DFT results

TaZn2 (Fd-3m)
functional: DFT-PBEsol
average linear CTE at room temperature from full quasi-harmonic PBEsol calculations: 11.3 ppm/K
fraction of the positive contribution to thermal expansion canceled by modes with negative Grüneisen parameters at room temperature (PBEsol): 0.0 %

AcCl (P63/mmc)
functional: r2SCAN+rVV10
volume per atom: 29.1 Å3/atom

ScAlCO (R-3m)
functional: r2SCAN+rVV10 with independent particles and HSE06's gap, at long wavelengths
independent-particle birefringence Δn in the long-wavelength limit: 0.105
static refractive index in the independent-particle approximation: 2.63

Ba3TaAs3O (Pnma)
functional: r2SCAN+rVV10
magnetization M: 0.00 Bohr magnetons per atom

Lu2IrH2 (I4/mmm)
functional: r2SCAN+rVV10, from the Fermi surface
⟨ωp⟩: 3.97 eV

Cs2PbGeBr6 (P21/m)
functional: r2SCAN+rVV10
magnetization M: 0.00 Bohr magnetons per atom

TiBeC (P-6m2)
functional: DFT (r2SCAN)
intrinsic resistivity at 300 K: 12.6 μΩ cm

magnesium tetraphosphide (P21/c)
functional: r2SCAN+rVV10
remark: without LO-TO splitting
ω_max(Γ): 492 cm⁻¹

Cs4ThO4 (C2/m)
functional: DFT (r2SCAN)
formation energy per atom: -2.19 eV per atom

WReTe2 (Pm), pair: Re W
functional: a learned potential, in random cells that it relaxed and DFT didn't
ordering energy E_ord calculated with an ML potential: 9 meV/atom

ZrMoP (P-62m)
functional: r2SCAN, at 300 K with vibrations
vibrationally corrected r²SCAN volume at room temperature: 16.08 Å3/atom

Na2CuVS4 (P-42m)
functional: r2SCAN+rVV10
calculated density: 1.96 g/cm3
E_coh: 3.94 eV per atom

Yb2Pb (P63/mmc)
functional: DFT (r2SCAN)
volume per atom: 29.1 Å3/atom
experiment: Yb2Pb (Pnma): volume = 31.09 Å³/atom (diffraction)

ScAl3C3 (P63/mmc)
functional: DD-r2SCANH
DD-r2SCANH minimum direct gap minus fundamental gap: 1.52 eV

SrZnSnSe4 (I222), start: r²SCAN
functional: GW (G0W0@r2SCAN)
calculated electronic band gap: 2.91 eV
experiment: SrZnSnSe4 (orthorhombic): band gap = 1.82 eV

GaGeSe (R-3m)
functional: r2SCAN+rVV10
mh* along the heaviest direction: 1.08 m0
separation ΔE between the top valence band and the next lower band at the hole band edge: 0.13 eV
smallest splitting between the lowest and next conduction bands near the conduction band minimum: 1.02 eV
minimum VB1–VB2 splitting over states near the VBM: 0.03 eV
averaged effective mass of the heavier carrier type (electron or hole): 0.26 m0
electron–hole directional contrast: 7.0